MgZn3Si2O8 [No. 44], neutral silicon-on-zinc antisite (4-fold site), 28-atom cell, from the pure elements
functional: PBEsol+D3(BJ)
remark: doubtful: it includes the strain energy of another functional's geometry
defect formation energy: 2.09 eV

B4As3P [No. 186]
functional: PET-MAD-S 1.6 (machine-learned potential)
shear modulus (Hill average): 128.2 GPa
Young's modulus (Hill average): 294.4 GPa
elastic constant C11: 326.9 GPa
elastic constant C12: 60.03 GPa
elastic constant C13: 27.85 GPa
elastic constant C33: 368.5 GPa

TiMoGe [No. 62]
functional: GGA-PBEsol
density of states within about 0.4 eV of the Fermi level: 0.548 states/eV per atom

ScZn3GaO6 [R3m], neutral O vacancy (site 3 of 6), 33-atom cell, from the pure elements
functional: HSE06 hybrid DFT
defect formation energy: 4.46 eV

Ti2PtNiGe2 [No. 115]
functional: r2SCAN meta-GGA
lattice constant a: 4.071 Å
lattice constant c: 5.860 Å

VMoRu(100) surface [No. 129], 6.0 Å film
functional: PET-OMat-S (machine-learned potential)
surface energy: 2.76 J/m²

Sr3CaS4 [No. 65]
functional: r2SCAN+D3(BJ)
calculated widest gap near the Fermi level: 2.868 eV
calculated gap between filled and empty levels: 2.868 eV

orthorhombic AgCNS [Pnnm]
functional: DFT-LDA
calculated widest gap near the Fermi level: 2.103 eV
calculated gap between filled and empty levels: 2.103 eV
expt.: AgCNS (C2/c): band gap = 3.4 eV (powder, nanostructure, diffuse reflectance)